Calculated properties

BAs (P6₃/mmc, hexagonal), 2D sheet, number of layers: 4; vdW-DF-cx; WF: 5.1 eV
In₂Sr, thin (101̄0)-oriented layer, ~9 Å thick, outermost In replaced by Bi; WC; WF: 4.0 eV
3R-NbS₂, 2D sheet, 1-layer; PBE+D3(BJ); WF: 6.1 eV
TiSe₂, 2D sheet; DFT-r2SCAN; WF: 5.4 eV
Pt₂GeSi, thin (100)-oriented layer, thickness ≈ 7 Å, indexed as {110} in the underlying tetragonal cell; SCAN (remark: doubtful); WF: 5.1 eV
(010) ZrHfSi₂ surface (Pmc2₁, orthorhombic), film thickness 15.7 Å; DFT (LDA); WF: 4.1 eV
(0001) HfCu₂P₂ surface (P3̄m1, trigonal), film thickness 6.1 Å; DFT-r2SCAN (remark: doubtful); WF: 4.1 eV
(010) MnRhS₄ surface (P2₁/c, monoclinic), film thickness 5.5 Å; vdW-DF-C09; WF: 4.9 eV
(101̄0) hcp Y surface, film thickness 12.5 Å; DFT-PBEsol; WF: 3.4 eV; vs measured: Y (P63/mmc): work function = 3.1 eV (photoelectric measurement)
(100) TaTiGe₂Si₂ surface (C2, monoclinic), film thickness 6.4 Å; DFT-PBE; WF: 4.4 eV
(101̄1) Ni₂Al₃ surface (R3̄m, rhombohedral), film thickness 4.7 Å; DFT-PBEsol; WF: 4.4 eV
(010) Pb₂SSe surface (C2/m, monoclinic), film thickness 6.3 Å; DFT (LDA); WF: 4.5 eV
AlCu (P-6m2), (11-20) surface, 8.3 Å film; DFT-PBEsol; WF: 4.2 eV
GaSe, neutral gallium antisite on the selenium site in a sheet, periodic cell with 36 atoms; DFT (LDA) (remark: doubtful); WF: 5.0 eV
(001) NiCo₂Fe₂ surface (C2/m, monoclinic), film thickness 16.4 Å; DFT-PBE; WF: 4.1 eV
(001) Ni₂BaAs₂ surface (C2/m, monoclinic), film thickness 11.7 Å; DFT-PBEsol; WF: 4.2 eV